How well do first-principles methods describe PdAsSe (P213)?

Volume: experiment: 18.87 Å³/atom (diffraction) | calculated: r²SCAN+rVV10 19.06 Å³/atom; DFT (PBEsol) 18.71 Å³/atom; DFT (LDA) 18.35 Å³/atom; revTPSS 18.91 Å³/atom; PET-MAD-S 1.6 (machine-learned potential) 19.37 Å³/atom; PET-OMAD-S (machine-learned potential) 18.76 Å³/atom; DFT (PBE) 19.65 Å³/atom; MACE-MPA-0 (machine-learned potential) 19.3 Å³/atom; DFT (r2SCAN) 19.31 Å³/atom
Lattice constant a: experiment: 6.092 Å | calculated: DFT (r2SCAN) 6.143 Å; DFT (PBEsol) 6.08 Å